First-principles data

hexagonal diamond Si (space group P63/mmc), +4.5% biaxial strain in the (0001) plane / DFT-LDA (remark: without LO-TO splitting) / highest Γ-point phonon frequency: 493 1/cm [observed: unstrained Si (4-layer polytype, P63/mmc): highest zone-centre phonon 516 cm⁻¹ (powder, Raman at room temperature)]
orthorhombic Nb2TaAsO10 (space group Amm2) / DFT (PBE) (remark: without LO-TO splitting) / highest Γ-point phonon frequency: 962 1/cm
CuTe, 2D slab / PBE+D3 (remark: without LO-TO splitting) / highest Γ-point phonon frequency: 193 1/cm
tetragonal Bi4P (space group I4/mmm) / PET-OMAD-S (machine-learned potential) (remark: doubtful: it relaxed to a cell whose proportions differ from the given one's by over 8%; without LO-TO splitting) / highest Γ-point phonon frequency: 88 1/cm
cubic Ga2NiLi (space group Fm-3m), on the lattice of LiPtGa2 / MACE-MPA-0 (machine-learned potential) (remark: without LO-TO splitting) / highest Γ-point phonon frequency: 323 1/cm
rhombohedral Al3Ga2As5 (space group R3m) / optB88-vdW (remark: without LO-TO splitting) / highest Γ-point phonon frequency: 373 1/cm
rock-salt InN, +1.5% biaxial strain in the (001) plane, other dimensions held / RPBE (remark: without LO-TO splitting) / highest Γ-point phonon frequency: 249 1/cm [observed: InN (F-43m): highest zone-centre phonon 457 cm⁻¹ (film, Raman scattering)]
CuPt-ordered GaInAs2 / CHGNet 0.3.0 (machine-learned potential) (remark: without LO-TO splitting) / highest Γ-point phonon frequency: 151 1/cm
rhombohedral Pb2Ir3Se2 (space group R-3m) / r2SCAN meta-GGA (remark: without LO-TO splitting) / highest Γ-point phonon frequency: 264 1/cm
SnS, 2D slab, on the lattice of SnSe / DFT (PBE) (remark: without LO-TO splitting) / highest Γ-point phonon frequency: 301 1/cm
anatase TiO2 (space group I41/amd) / DFT (PBEsol) (remark: without LO-TO splitting) / highest Γ-point phonon frequency: 621 1/cm [observed: highest zone-centre phonon 639 cm⁻¹ (anatase, powder, Raman)]
hexagonal ZrMoSe4 (space group P-6m2) / DFT-LDA (remark: without LO-TO splitting) / highest Γ-point phonon frequency: 316 1/cm